| Compound | Symmetry | System | experiment | Functional | Remark | Result |
|---|---|---|---|---|---|---|
| Al2Cs2P2S | C2/m | - | - | hybrid DFT (HSE06) | - | calculated minimum direct energy gap 2.825 eV |
| ordered Sn0.1Ge0.3Si0.6 | Imm2 | - | - | GFN1-xTB (tight binding) | without LO-TO splitting | highest Γ-point phonon frequency 429 cm^-1 |
| CaFe2O4-type In2SrO4 | - | -2% isotropic strain within the (010) plane | - | DFT (r2SCAN) | - | lowest q = 0 optical phonon frequency ν_opt (minus sign if imaginary) 74.42 cm^-1; average high-frequency dielectric constant 4.173; long-wavelength index of refraction (isotropic average) 2.043 |
| ordered Ba0.5Sr0.5Cu | P4/mmm | at the lattice parameters of BaSrZn2 | - | PBEsol+D3(BJ) | - | calculated bandgap energy 0.00 eV |
| CdHg3Se4 | R3m | at 0.5 GPa | - | hybrid DFT (HSE06) | - | cell volume per atom 29.1 Å^3/atom |
| CuBS2 | I-42d | -0.5% uniaxial strain along [110] | CuBS2 (I-42d): optical gap 3.61 eV (at an unstated temperature, by diffuse reflectance, on a powder) | HISS | - | calculated bandgap energy 3.26 eV |
| ordered PbSi0.5Ge1.5 | Cm | at the lattice parameters of Sn2SiGe3 | - | PET-MAD-S 1.6 (machine-learned potential) | without LO-TO splitting | highest Γ-point phonon frequency 400 cm^-1 |
| BiBa4TeSBr | I-4m2 | - | - | r²SCAN0 | - | calculated bandgap energy 1.88 eV |
| SnRe3Ge2 | P6/mmm | - | - | hybrid DFT (HSE06) | doubtful: it includes the strain energy of another functional's geometry | ΔEf 0.36 eV per atom |
| Zn2BeTe3 | P3m1 | pressure: 0.5 GPa | - | hybrid DFT (HSE06) | - | calculated bandgap energy 2.73 eV |
| Zn4MgSe4Te | Imm2 | - | - | hybrid DFT (HSE06) | - | calculated bandgap energy 2.19 eV |
| Ni2Sc4InMg3 | Amm2 | - | - | DFT (r2SCAN) | - | crystal density 4.061 g/cc; mean distance to the closest neighbouring atom 2.812 Å; cell parameter a 4.528 Å; cell length b 4.540 Å; cell parameter along the c axis 19.29 Å; average bond length from Mg to its 12 closest atoms 3.170 Å |
| PbPdF6 | R-3m | - | - | DFT-PBEsol | - | lowest q = 0 optical phonon frequency ν_opt (minus sign if imaginary) -53.41 cm^-1 |
| CsIrS2 | R3m | - | - | DFT-PBEsol | - | lowest q = 0 optical phonon frequency ν_opt (minus sign if imaginary) 67.58 cm^-1; average high-frequency dielectric constant 9.535; long-wavelength index of refraction (isotropic average) 3.088 |
| zinc-blende Si0.5Ge0.5 | - | ε_[110] = +2.25%, uniaxial | Si0.5Ge0.5 (diamond-type random alloy, Fd-3m): highest zone-centre phonon 490 cm⁻¹ (film, 300 K, Raman scattering) | Tersoff (force field) | without LO-TO splitting | highest Γ-point phonon frequency 444 cm^-1 |
| Ga2ScLa | P4/mmm | ε_[001] = +0.5%, uniaxial | - | HISS | - | lowest q = 0 optical phonon frequency ν_opt (minus sign if imaginary) 86.03 cm^-1 |
| In3ZrHf2Mg6 | C2/m | - | - | DFT (r2SCAN) | without LO-TO splitting | highest Γ-point phonon frequency 293 cm^-1 |
| ordered In0.6Al0.4As | R3m | - | - | DFT-PBEsol | - | lowest q = 0 optical phonon frequency ν_opt (minus sign if imaginary) 32.98 cm^-1; orientation-averaged phonon thermal conductivity at 300 K 14.60 W/(m·K); κ_lat ⊥ c at 300 K 17.46 W/(m·K); isotopically pure lattice thermal conductivity κ_pure at 300 K, averaged over x, y and z 14.61 W/(m·K) |
| BiCdKCl6 | P312 | - | - | r²SCAN+SOC | - | cell volume per atom 31.5 Å^3/atom |
| GaPdRuTi | I-4m2 | at the lattice parameters of ZrRuPdGa | - | DFT (r2SCAN) | doubtful: two programs disagree under PBEsol | in-plane ρ0 × λ (⊥ c) 132.5 10⁻¹⁶ Ω m² |
| Ir7Zr | Fm-3m | - | - | DFT (r2SCAN) | - | cell parameter a 7.794 Å; crystal density 20.16 g/cc; mean distance to the closest neighbouring atom 2.756 Å |
| AuGaIn2O6 | P-1 | - | - | DFT (r2SCAN) | - | lowest q = 0 optical phonon frequency ν_opt (minus sign if imaginary) 87.00 cm^-1; average high-frequency dielectric constant 5.418; long-wavelength index of refraction (isotropic average) 2.328 |
| TaTi2C3 | Immm | - | - | HISS | - | cell volume per atom 10.2 Å^3/atom |
| V2WMo2 | R-3m | - | - | DFT (LDA) | - | average DOS within approximately ±0.2 eV of the Fermi level 0.592 states/eV per atom |